Calculated properties

Experiment gives Co1 Zr1 (Pm-3m) a volume of 16.09 Å³/atom (diffraction). r2SCAN gives Co1 Zr1 (#63) a V/N of 16.4 Å^3/atom.

r2SCAN+rVV10 gives Cu1 K5 Sb2 (#166) a magnetic moment per atom of 0.00 μB per atom.

r2SCAN+D4 predicts that Sb2(NH3)NHCl12 (P1) has a V/N of 23.0 Å^3/atom.

r2SCAN+rVV10 predicts that GdBrCl (P3m1) has a theoretical energy band gap of 0.63 eV.

r2SCAN predicts that Cu1 La2 O6 Ti1 (#14) has a spin polarisation of the current along its most favourable direction of 0.0 %, a max. AM spin splitting of 0.00 eV, an average altermagnetic spin splitting of 0.000 eV and an altermagnetic (AM) stabilisation energy ΔE = min(E$_{non}$-AM) − min(E$_{AM}$) of -6.2 meV per magnetic atom.

As measured, F6 Mn1 Rb2 (Fm-3m) has a volume of 16.64 Å³/atom (diffraction). PBE predicts that F6 Mn1 Rb2 (#225) has a V/N of 18.4 Å^3/atom.

r2SCAN+U+rVV10 gives Li1 Mn1 O2 (#58) a magnetic moment per atom of 0.00 μB per atom.

r2SCAN predicts that Ba1 Bi2 Ca1 (#44) has a V/N of 39.6 Å^3/atom.

PBE gives Li2 N2 Ti1 (#164) a V/N of 8.9 Å^3/atom.

In experiments on Fe2O3 (R-3c), the Néel temperature is 950 K (α, corundum, canted spin structure). r2SCAN fit to orders, Monte Carlo predicts that α-Fe2O3 (R-3c) (transition: Néel) has a T_N (fit to magnetic configurations) of 1162 K.

r2SCAN predicts that RbNb2O4 (Pmm2) has a formation energy per atom of -2.58 eV per atom.

r2SCAN predicts that AgBS3 (P21/c) has a V/N of 19.7 Å^3/atom.

r2SCAN+U gives Co(VO)$_2$(PO$_4$)$_2$·4H$_2$O (#87) (remark: the magnetic order is undecided) a magnetic moment per atom of 0.00 μB per atom.

r2SCAN gives Al2 Ni1 Yb1 (#63) (remark: the magnetic order is undecided) a maximum atomic magnetic moment μ$_{max}$ of 0.29 μ_B, a magnetization of 0.00 T, a magnitude of the spin polarisation P at the Fermi energy of 0.0 % and an energy gain of the FM state over the most stable alternative spin configuration of 0.0 meV per magnetic atom.

r2SCAN+U fit to orders, Monte Carlo predicts that Mg2 O4 V1 (#141) has a T$_C$ from J$_{ij}$ fitted to energies of spin configurations of 3 K.

r2SCAN+rVV10 predicts that Ba3 Cl2 In2 S5 (#139) has a V/N of 27.8 Å^3/atom.